Computed values

When the (02-21) surface of Mn3AlI7 (R-3) is calculated with r2SCAN+U+rVV10 (remark: perhaps lowered by a distortion), the surface energy is 0.2 J/m^2. When Bi1 S6 Sb3 (Pmc21) is calculated with r2SCAN+rVV10, the formation energy is -0.3 eV per atom. When the actinium sulfide Ac3S4 (I-43d) is calculated with r2SCAN, the cell volume per atom is 26 A^3/atom. We ran r2SCAN+rVV10 on the silver bismuth sulfide AgBiS2 (P-3m1) (no spin) and found that its cell volume per atom is 24 A^3/atom. When the calcium magnesium silicide Ca2MgSi2 (P4/mbm) is calculated with r2SCAN, the cell volume per atom is 23 A^3/atom. When the palladium iridium telluride Pd5IrTe4 (C2) is calculated with r2SCAN, the mass density is 9.67 g/cc, the cohesive energy Ec is 3.97 eV per atom and the DOS at EF is 0.367 per eV per atom. We ran r2SCAN+rVV10 on In4 Sb2 Te3 (Imm2) and found that its surface energy weighted by Wulff facet area fractions is 0.48 J/m^2 and its degree of elongation of the equilibrium particle shape is 1.1. We ran r2SCAN+rVV10 on the potassium niobium nitride KNbN2 (C2/c) and found that its modulus of rigidity is 14 GPa and its tensile modulus is 38 GPa. We ran r2SCAN+rVV10 on the rubidium yttrium manganese telluride RbYMnTe3 (Cmcm) and found that its bulk modulus is 23 GPa. We ran r2SCAN on the scandium mercury boride Sc5Hg2B8 (P-3m1) and found that its mass density is 6.38 g/cc, its formation energy ΔEcp relative to the most competing phases is 29 meV/atom, its cohesive energy Ec is 5.47 eV per atom and its DOS at EF is 0.40 per eV per atom. When Bi1 O2 S1 Sb1 (P21/c) is calculated with r2SCAN+D4, the formation energy is -1.1 eV per atom. When the (101) surface of FeSn2 (I4/mcm) (slab: large) is calculated with r2SCAN, the r²SCAN adsorption energy of F is -0.65 eV. We ran r2SCAN on a (103)-oriented surface of BaPtAl3 intermetallic (I4mm) and found that its surface energy is 0.9 J/m^2. We ran r2SCAN+rVV10 on O3 Sb1 Sc1 (R-3) and found that its exfoliation energy is 14.3 meV Å⁻². We ran rev-vdW-DF2 on NaSb4I12Br7Cl24 (P1) and found that its formation energy is -0.5 eV per atom. When VCo2Ru intermetallic (Cmcm) is calculated with r2SCAN, the site magnetic moment (max.) is 1.30 μB, the net magnetization is 0.00 T and the absolute spin polarisation at the Fermi level is 0.00 %. When defect zincblende Si3P4 is calculated with LAK, the mass density is 2.56 g/cc and the formation energy ΔEcp relative to the most competing phases is 49 meV/atom. When the barium iridium oxide Ba7Ir2O13 (P-1) is calculated with r2SCAN, the mass density is 6.62 g/cc and the cohesive energy Ec is 5.25 eV per atom. We ran r2SCAN+rVV10 on the lanthanum bismuth sulfide LaBi7S12 (P21/m) and found that its mass density is 6.63 g/cc, its formation energy ΔEcp relative to the most competing phases is 11 meV/atom and its cohesive energy Ec is 3.65 eV per atom. Experimentally, AgAlO2 (P63/mmc) has a volume of 11.09 Å³/atom (diffraction). When 3R-AgAlO2 is calculated with r2SCAN, the cell volume per atom is 11 A^3/atom. We ran r2SCAN+rVV10 on Ag4PbMg13In2Te20 (P1) and found that its magnetic moment is 0.0 μB/atom. When F1 La8 N1 O8 S2 (P2/m) is calculated with r2SCAN, the modulus of rigidity is 47 GPa and the tensile modulus is 124 GPa. We ran HSE06 on O4 Po1 Te1 (Pnma) and found that its calculated band gap Eg is 3.9 eV. We ran r2SCAN on a (0001)-oriented surface of calcium yttrium antimonide Ca4YSb3 (P-31m) and found that its surface energy is 0.5 J/m^2.